{"formula": "ZrTiS2Se2", "sg": "P3m1", "case": "As substituting for S (next to 3 Ti), 1 in 8", "xc": "r²SCAN+D3(BJ)", "a [Å]": 3.623, "c [Å]": 11.72, "mean dopant–neighbour distance over the 3 closest atoms [Å]": 2.539, "per-atom volume change ΔV/V_0 [%]": -0.620}
{"formula": "ε-InSe", "sg": "P-6m2", "case": "sheet, 1 layer", "xc": "PBEsol+D3(BJ)", "calculated lowest direct bandgap [eV]": 1.623, "experimental value": "InSe (P-6m2): optical gap 2.84 eV (film, 1 layer, 300 K, photoluminescence)"}
{"formula": "ordered PtS0.25Se1.75", "sg": "Pm, no. 6", "case": "Fe on the Pt site (site 3 of 3), 1 out of 8", "xc": "GGA-PBEsol", "remark": "doubtful: it includes the strain energy of another functional's geometry", "energy of substitution [eV]": 0.41}
{"formula": "ordered Ta0.5Nb0.5P(010)", "sg": "Imm2, no. 44", "case": "6.7 Å thick film", "xc": "GGA-PBE", "γ_surf [J m⁻²]": 2.61}
{"formula": "Cu2GaAlS4", "sg": "I-4", "case": "neutral Cu vacancy (site 2 of 2), under +2.25% of biaxial strain in the (001) plane, 32-atom cell", "xc": "PBE+D3(BJ)", "remark": "doubtful: the moment doesn't fit the electron count, so bands are partly filled on this k-mesh", "total magnetization of the cell [Bohr magnetons]": 0.884, "largest on-site spin moment [Bohr magnetons]": 0.084}
{"formula": "CdBeSeTe", "sg": "P3m1", "case": "Bi substituting for Se, 1 in 9", "xc": "GGA-PBE", "energy of substitution [eV]": 2.88}
{"formula": "Ga3AlN4", "sg": "P3m1", "case": "C substituting for N (site 3 of 4), 1 in 16", "xc": "r²SCAN", "remark": "doubtful: the moment doesn't fit the electron count, so bands are partly filled on this k-mesh", "total magnetization of the cell [Bohr magnetons]": 0.832, "largest on-site spin moment [Bohr magnetons]": 0.255}
{"formula": "AgNO2", "sg": "Imm2, no. 44", "case": "2D form, 1 ML", "xc": "LDA", "E_vac − E_VBM [eV]": 6.42}